| crystal | symmetry | case | theory | remark | volume [Å^3/atom] | expt. |
|---|---|---|---|---|---|---|
| In₄N₂PSb | P3m1 | -3% (0001) biaxial strain | HSEsol | - | 21 | - |
| Al₂S₂Se | Cc | - | r2SCAN | doubtful: two programs disagree under PBEsol | 23 | - |
| In₂GaAlSb₃As | P1 | - | PBEsol | - | 30 | - |
| Be2SeTe | I-42d | +2.25% biaxial strain in the (100) plane | r2SCAN | - | 20 | - |
| Cd2SnO4 | C2/m | - | PET-OMAD-S (machine-learned potential) | - | 13 | Cd2SnO4 (Pbam): volume 12.51 Å³/atom (diffraction) |
| NaLaVO₄ | P4/nmm | - | PBEsol | not the ground state | 13 | - |
| In₂Al₅P₃As₄ | R3m | -4.5% uniaxial deformation along [0001] | r2SCAN+D4 | - | 23 | - |
| Th₄N₄I₃Br | I4mm | - | r2SCAN | - | 27 | - |
| BaMg₂Cu₂ | I4/mmm | - | r2SCAN | - | 24 | - |
| TiCr₅ | C2/m | -1.6% (010) biaxial strain | HSE06 | - | 12 | - |
| L12 Pt3Ga | Pm-3m | - | PET-MAD-S 1.6 (machine-learned potential) | - | 15 | Pt3Ga (P4/mbm): volume 14.76 Å³/atom (diffraction) |
| antiperovskite Sc₃InN | - | -2.4% uniaxial deformation along [110] | r2SCAN+SOC | - | 17 | unstrained Sc3InN (Pm-3m): volume 17.60 Å³/atom (diffraction) |
| rutile-type calcium chloride | - | - | WC | - | 28 | CaCl2 (Pnnm): volume 28.09 Å³/atom (diffraction) |
| In₄NPAs₂ | R3m | -1% uniaxial deformation along [1-100] | SevenNet-0 (machine-learned potential) | - | 25 | - |
| Al₆P₂AsSb₃ | P3m1 | - | HISS+SOC | - | 25 | - |
| SrAuF5 | P-1 | - | PBEsol | - | 17 | - |
| In₂Al₄N₃P₃ | Cm | - | HSE06 | - | 16 | - |
| CsCl (cesium chloride) | P6₃/mmc | - | PET-OMat-S (machine-learned potential) | - | 44 | CsCl (Pm-3m): volume 34.84 Å³/atom (diffraction) |
| PdGe (palladium monogermanide) | P4/nmm | - | MACE-MPA-0 (machine-learned potential) | - | 16 | PdGe (Pnma): volume 15.75 Å³/atom (diffraction) |
| Ti₂In | Cmcm | - | PET-MAD-S 1.6 (machine-learned potential) | - | 18 | - |
| Ba₄Zr₃PbO₁₂ | Im-3m | - | SevenNet-l3i5 (machine-learned potential) | - | 16 | - |
| Ru₂AlSi₂ | P-3m1 | - | AM05 | - | 14 | - |
| ScRhSe | F-43m | - | PBEsol | - | 18 | - |
| Al₄P₂AsSb | Amm2 | +0.75% (001) biaxial strain | GFN1-xTB (tight binding) | - | 22 | - |
| FeCo2Ga4 | I4/mmm | - | r2SCAN | doubtful | 13 | - |
| BaCu4As2 | Cmmm | - | HSE06 | - | 19 | BaCu4As2 (R-3m): volume 18.09 Å³/atom (diffraction) |
| Mg2NBr | R3m | - | PET-OMat-S (machine-learned potential) | - | 16 | - |
| CaAg₅In | I-4m2 | - | LDA | - | 19 | - |
| Cs₂Sr₂PBi | P4mm | -1.5% (100) biaxial strain | mBEEF | - | 44 | - |
| AgZn₂GaO₄ | I-42m | - | SevenNet-0 (machine-learned potential) | - | 13 | - |
| Ba₂Sr₂ZnAu | P-4m2 | - | r2SCAN+D4+SOC | - | 40 | - |
| VPt | P4/mmm | -2% (001) biaxial strain | r2SCAN-L | - | 14 | unstrained VPt (P4/mmm): volume 14.08 Å³/atom (diffraction) |